Calculations on Cu3In2AlO6 in P-3m1 with MACE-MPA-0 (machine-learned potential) yield a volume of 13.0 Å³ per atom.

With DFT-PBEsol, we obtain for hexagonal molybdenum phosphide (-1.5% equibiaxial strain in (0001)) a volume of 13.9 Å³ per atom. In the lab, unstrained MoP (P-6m2) shows a volume of 14.35 Å³/atom (diffraction).

Calculations on orthorhombic Cd3Se3SnTe in Pmmm, no. 47 with rev-vdW-DF2 yield a volume of 25.5 Å³ per atom.

Calculations on Co4GeSi3 in R3 with DFT-PBE yield a volume of 11.3 Å³ per atom.

Calculations on rock-salt lanthanum monosulfide in Fm-3m, no. 225 (at 3 GPa) with r2SCAN+D4 yield a volume of 24.4 Å³ per atom. Measurements on LaS (Fm-3m) at ambient pressure find a volume of 25.08 Å³/atom (diffraction).

With DFT-PBE, we obtain for orthorhombic AlAs3GaIn in Imm2, no. 44 a volume of 25.5 Å³ per atom.

Calculations on tetragonal FeLa2O6Sc in P4/mmm, no. 123 (at 20 GPa) with DFT-PBE yield a volume of 11.3 Å³ per atom.

With DFT-PBE, we obtain for C1b MnNiSb a volume of 17.1 Å³ per atom. When MnNiSb (F-43m) is measured, the volume is 17.29 Å³/atom (diffraction).